Compound	Symmetry	System	Method	Remark	Result	expt.
YCl	R-3m	sheet, 3 layers	PBE+D3(BJ)	-	energy of cleavage 0.24 J m-2	-
CsLiTeO₄(1 0 0) slab	I4̄	12.1 Å film	HSE06@PBE	-	valence band maximum below the vacuum level 8.03 eV	-
ordered Zr₀.₅Ti₀.₅Si₂	F222	-	r²SCAN	-	lattice parameter along the a axis 4.954 angstrom; lattice parameter b 8.495 angstrom; length of lattice vector c 8.762 angstrom	-
MoAl₅ intermetallic	R3̄c	neutral Mo on the Al site (next to 10 Al and 2 Mo), 48-atom cell	r²SCAN+rVV10	-	N(E) within ~0.4 eV of E_F 0.276 states/eV per atom	-
rutile GeO2	P42/mnm	(110) surface, 12.5 Å film	PBEsol	-	E_vac − E_CBM 6.39 eV	-
CoNiB (cobalt nickel boride)	Ima2	(0 1 0) face, 7.4 Å film	PBEsol	-	work function 4.43 eV	-
NbCoSn intermetallic	F4̄3m	(1 1 0) face, 8.3 Å film	PBEsol	-	E_vac − E_CBM 4.36 eV	-
KYS₂ (potassium yttrium sulfide)	R3̄m	substitutional As impurity at the S site, 12.5% As	PBE	-	theoretical widest DOS gap near the Fermi level E_F 1.513 eV; theoretical HOMO-LUMO gap 0.000 eV	KYS2 (R-3m): optical gap = 4.01 eV (at room temperature, from photoluminescence excitation spectra, on an Eu-doped single crystal)
ordered W₀.₂₅Mo₀.₇₅Se₂	P6̄m2	neutral vacant Se site (site 4 of 4), 48-atom cell, from the pure elements	rev-vdW-DF2	doubtful: it includes the strain energy of another functional's geometry	E_form 2.94 eV	-
MgAl₂ intermetallic	Cmcm	neutral vacant Mg site, 36-atom cell, Al-rich	PBE	-	E_form 0.70 eV	-
nickel trialuminide(0 1 0) slab	C2/m	6.9 Å film	PBEsol	-	surface energy per unit area 1.34 J m-2	-
GaAlNAs	P3m1	neutral interstitial As, 36-atom cell	PBEsol	-	maximum host-atom displacement 1.420 angstrom	-
chalcopyrite MgSnAs₂(1 1 0) slab	-	4.3 Å film	HSE06@PBE	-	E_vac − E_CBM 3.95 eV	-
VCoSi (vanadium cobalt silicide)	F4̄3m	(1 1 0) face, 7.6 Å film	LDA	doubtful: it includes the strain energy of another functional's geometry	surface energy per unit area 3.09 J m-2	-
ordered Ge₀.₂₅Si₀.₇₅(0 0 1) slab	C2/m	20.0 Å film, hydrogen-capped	HSE06@PBE	-	theoretical energy band gap 1.39 eV	-
zinc selenide(1 1 0) slab	-	15.9 Å film	LDA	doubtful: it includes the strain energy of another functional's geometry	surface energy per unit area 0.52 J m-2	surface energy = 0.6 J/m² ((110) face, fracture energy, fracture experiments)
ordered GaSe₀.₅S₀.₅	-	neutral vacant Se site in a sheet, 32-atom cell, from the pure elements	LDA	doubtful: it includes the strain energy of another functional's geometry	E_form 2.86 eV	-
Ga₂AlP₃ (gallium aluminum phosphide)	P3m1	-	PBE	-	theoretical widest DOS gap near the Fermi level E_F 1.455 eV; theoretical HOMO-LUMO gap 1.455 eV	-
MnFeTe₂ (manganese iron telluride)	P3̄m1	(112̄0) face, 4.1 Å film	PBE	doubtful	N(E) within ~0.2 eV of E_F 0.987 states/eV per atom; spin polarization around the Fermi energy -6.78 %	-
NbSTe	R3m	-	rSCAN	-	N(E) within ~0.2 eV of E_F 1.018 states/eV per atom; mean Fermi velocity ⟨v_F⟩ 2.097 10⁵ m/s	-
hexagonal diamond tin	P6₃/mmc	substitutional Sb impurity, 1 in 36	PET-MAD-S 1.6 (machine-learned potential)	-	substitution energy E_sub 0.17 eV	-
chalcopyrite silver gallium selenide(1 1 0) slab	I4̄2d	8.4 Å film	PBEsol+D3	-	valence band maximum below the vacuum level 5.71 eV	-
GeSi7	Pm	-	PET-OMat-S (machine-learned potential)	-	mean atomic volume 20.8 Å³/atom	-
zinc-blende GaAs	F-43m	(110) surface, 16.0 Å film	r²SCAN	-	theoretical smallest direct gap 1.292 eV	bulk GaAs (F-43m): band gap = 1.42 eV (300 K, bulk)